Computed values

When Os₃Y₂Si (P6₃/mmc, No. 194) is calculated with DFT-r2SCAN, the computed E_gap is 0.00 eV.
When AlAgTeS (Cc, No. 9) is calculated with DFT-HSE06, the computed E_gap is 2.43 eV.
When Ga₂HgGeAs₄ (I-42m, No. 121) is calculated with DFT-HSE06, the computed E_gap is 0.43 eV.
We ran DFT-r2SCAN on Lu₄C₃ (I-43d, No. 220) and found that its computed E_gap is 0.80 eV.
When Cr₅PoTe₄ (I4/m, No. 87) is calculated with DFT-r2SCAN, the computed E_gap is 0.00 eV.
When MgPb₄Se₅ (I4, No. 79) is calculated with DFT-HSE06, the computed E_gap is 1.31 eV.
When CdI (R3m) is calculated with DD-RSH-CAM with spin-orbit coupling, the computed E_gap is 3.12 eV.
We ran r2SCAN+rVV10 on Sn₃NaCs₂Sb₃ (P3m1, No. 156) and found that its computed E_gap is 0.42 eV.
We ran DFT-HSE06 on ordered Cs₂.₅Rb₀.₅InBiAs (C2, No. 5) and found that its computed E_gap is 0.90 eV.
When BaLuYTiO6 (Pc) is calculated with DFT-HSE06, the computed E_gap is 4.78 eV.
We ran DFT-r2SCAN on AlAsO₃ (aluminium arsenite) (R-3, No. 148) and found that its computed E_gap is 4.40 eV.
When GaLaCs₂Te₄ (C2/m, No. 12) is calculated with DFT-r2SCAN, the computed E_gap is 1.40 eV.
We ran r2SCAN+D4 on AlGeSe (R-3m, No. 166) and found that its computed E_gap is 1.13 eV.
We ran G0W0 with spin-orbit coupling on Ta₂Ca₄O₉ (P-3c1, No. 165) and found that its computed E_gap is 6.99 eV.
We ran DFT-HSE06 on BS (boron monosulfide) (C2/m, No. 12) and found that its computed E_gap is 3.31 eV. As measured, BS (rhombohedral layered r-BS, R-3m) has a band gap of 3.1 eV (powder, 300 K, UV-visible absorption spectroscopy).
When Ta₂Al₃LaSr₂Ba₂O₁₅ (R-3m, No. 166) is calculated with DFT-HSE06, the computed E_gap is 4.99 eV.
We ran HSE06+D3 on Bi₂Al₄InSb₃ (R3m, No. 160) and found that its computed E_gap is 1.12 eV.
When Al₅Tl₃As₈ (P-4, No. 81) is calculated with DFT-HSE06, the computed E_gap is 1.20 eV.
We ran DFT-HSE06 on WB₂S₄ (R3m, No. 160) and found that its computed E_gap is 2.08 eV.
We ran G0W0 with spin-orbit coupling on TiBr₂ (titanium(II) bromide) (P6₃/mmc, No. 194) and found that its computed E_gap is 1.03 eV.
We ran r2SCANh on Sn₅CdRh₄NbSc₄Li₅ (Cm, No. 8) and found that its computed E_gap is 0.91 eV.
We ran DFT-HSE06 on Ta₃CuO₈ (P-1, No. 2) and found that its computed E_gap is 2.11 eV.
When ReZr₆Te₂ (P-62m, No. 189) is calculated with r2SCAN+rVV10, the computed E_gap is 0.00 eV.
We ran DFT-r2SCAN on Zr₄HfThGe₂O₁₆ (P2, No. 3) and found that its computed E_gap is 4.58 eV.